Computed values

According to PBEsol, Ta5Si3 in Fmmm has a cell length a of 9.201 Å, a b lattice parameter of 9.201 Å and a c-axis length of 11.82 Å.

According to PBE+D3(BJ), a Sb atom occupying a Nb lattice site (Sb$_\text{Nb}$) (next to 3 S and 3 Se) in Mo$_{2}$Nb$_{2}$SSe$_{7}$ in P3m1 (dopant: Sb, 16.7%) has a cell length a of 3.364 Å, a c-axis length of 25.11 Å, a ⟨d$_{NN}$⟩ (dopant site, 6-fold coordination) of 2.719 Å and an atomic volume change ΔΩ/Ω$_{0}$ of 1.985 %.

At the PBEsol level, a neutral Cs interstitial (Cs$_\text{i}$) in HgCs$_{2}$GeCl$_{6}$ in Amm2 (vs. pure elements, 30 atoms/cell) shows a ΔE$_{f}$ of -0.94 eV.

When Mg2Si (Fm-3m) is measured, the band gap is 0.77 eV (cubic). According to r2SCAN+rVV10, Mg$_{2}$Si in Fm-3m has a calculated largest eigenvalue gap in the neighborhood of the Fermi level of 0.409 eV and a calculated occupied-unoccupied gap of 0.409 eV.

According to LDA, a (11-20)-oriented anti-CdCl2-type Cs$_{2}$O surface (8.2 Å thick film) has an ionisation energy of 2.42 eV.

Measurements on VN (Fm-3m) find a work function of 2.75 eV (thermionic emission). According to PBEsol, a (11-20)-oriented WC-type VN surface in P-6m2 (6.8 Å thick film) has a work function of 4.15 eV.

Measurements on WSi2 (I4/mmm) find a work function of 4.7 eV (300 K). At the optB88-vdW level, a (11-20)-oriented hexagonal WSi$_{2}$ surface (9.9 Å thick film) shows a work function of 4.79 eV.

According to optB86b-vdW, Ge substituting for B (site 1 of 2) in AlB2P3 in P3m1 (1 in 8) has a calculated occupied-unoccupied gap of 0.000 eV.

At the r²SCAN level, a neutral Ta vacancy in TiTaNbC3 in I4mm (30-atom cell) shows an average displacement of first-nearest-neighbor atoms away from the defect site of 0.066 Å and a maximum displacement of a host atom from its unrelaxed position of 0.121 Å.

According to SCAN, PtAuSn3Ge5 in P1 (remark: doubtful: it includes the strain energy of another functional's geometry) has an E$_{form}$ of -0.07 eV per atom.

Measurements on bulk SnZnO3 (R-3) find a band gap of 3.7 eV (powder, optical absorption). At the PBEsol+D3(BJ) level, a (0001)-oriented ilmenite-type SnZnO$_{3}$ surface in R-3 (4.7 Å thick film) shows a calculated energy band gap of 2.78 eV.

At the PBE level, SnZrSrBaO$_{6}$ in F-43m shows a calculated energy band gap of 4.02 eV.

At the PBEsol level, a Sb atom occupying a S lattice site (Sb$_\text{S}$) (next to 2 Sn and 1 Zr) in Sn$_{3}$ZrS$_{8}$ in R-3m (dopant: Sb, 12.5%) shows a ⟨d$_{NN}$⟩ (dopant site, 3-fold coordination) of 2.523 Å and an atomic volume change ΔΩ/Ω$_{0}$ of 10.34 %.

At the WC level, a (001)-oriented CoFe$_{4}$ surface in I4/mmm (14.1 Å thick film) (remark: doubtful: it includes the strain energy of another functional's geometry) shows a surface energy of 3.05 J m⁻².

According to r²SCAN, a neutral N monovacancy (V$_\text{N}$) (site 3 of 4) in AlTi$_{2}$N$_{3}$ in P-1 (vs. pure elements, 36 atoms/cell) has a ΔE$_{f}$ of 3.32 eV.

According to r2SCAN+D3(BJ), a neutral H interstitial in RbKH2 in R-3m (28-atom cell) has a total spin magnetic moment of the cell of 1 μ_B and a largest single-site spin moment (m$_{max}$) of 0.033 μ_B.

According to LAK, a Ge atom occupying an As lattice site (Ge$_\text{As}$) (site 2 of 2) in Al$_{4}$PAs$_{3}$ in Pmm2 (substitution level 1/12) (remark: doubtful: it includes the strain energy of another functional's geometry) has an energy of substitution of 2.35 eV.

According to WC, a (11-20)-oriented CoMn surface in P-6m2 (6.1 Å thick film) (remark: doubtful: it includes the strain energy of another functional's geometry) has a surface energy of 3.47 J m⁻².

According to PBE, a neutral O vacancy (4-fold site) in Zr3TiO8 in I-42m (24-atom cell, from the pure elements) (remark: doubtful: it includes the strain energy of another functional's geometry) has a ΔE$_{f}$ of 5.34 eV.

At the HSE06@PBE level, a 2D slab of PtSnS$_{4}$ in P2/m (3-layer) shows a calculated direct band gap of 2.088 eV.

According to MACE-MPA-0 (machine-learned potential), SnInAu in Amm2 has an E$_{form}$ of -0.20 eV per atom.

At the LDA level, a (001)-oriented rocksalt PbTe surface in Fm-3m (19.7 Å thick film) (remark: doubtful: it includes the strain energy of another functional's geometry) shows a surface energy of 0.28 J m⁻².

Experiment gives the (110) surface of InSb (F-43m) an ionisation energy of 4.77 eV (single crystal, (110) face, 300 K, p-type, 5e14 cm-3, photoelectric emission). At the PBEsol level, a (110)-oriented InSb-I surface (6.9 Å thick film) shows an ionisation energy of 4.60 eV.

At the PBEsol level, Ta$_{2}$HfV$_{2}$C$_{5}$ in Immm shows a DOS within ~0.2 eV of E$_{F}$ of 0.366 states/eV per atom.

According to HSE06@PBE, a neutral Ge-on-Si antisite defect (Ge$_\text{Si}$) in Sn$_{2}$SiGeC$_{4}$ in P-4m2 (cell size N$_{atoms}$ = 32) has a calculated largest eigenvalue gap in the neighborhood of the Fermi level of 2.039 eV and a calculated occupied-unoccupied gap of 2.039 eV.

Experiment gives ZnSe (F-43m) a surface energy of 0.6 J/m² ((110) face, fracture energy, fracture experiments). At the PET-OMAD-S (machine-learned potential) level, the (10-10) surface of wurtzite ZnSe in P63mc (6.9 Å film) shows a surface energy of 0.34 J m⁻².

At the HSE06@PBE level, a 2D slab of Sn$_{3}$SSe$_{5}$ in Cm (layer count 1) (remark: doubtful) shows an ionisation energy of 6.45 eV.

At the PBEsol+D3 level, a sheet of BiSbTe3 in C2/m (1 layer) shows a direction-averaged hole mass m$_{h}$ (harmonic mean) of 0.688 m0.

According to PBEsol, hcp Au in P6$_{3}$/mmc (remark: doubtful) has a DOS within ~0.4 eV of E$_{F}$ of 0.258 states/eV per atom.

According to PBE, TiCa$_{2}$GeO$_{6}$ in P4/mmm has a calculated energy band gap of 1.92 eV.

According to LDA, Mo$_{6}$Li$_{2}$P$_{3}$Cl$_{3}$ in Pm (remark: doubtful: it includes the strain energy of another functional's geometry) has an E$_{form}$ of -0.47 eV per atom.

According to revPBE+D3(BJ), a (100)-oriented monoclinic Ga$_{2}$O$_{3}$ surface (11.9 Å thick film) (remark: doubtful: it includes the strain energy of another functional's geometry) has a surface energy of 0.84 J m⁻².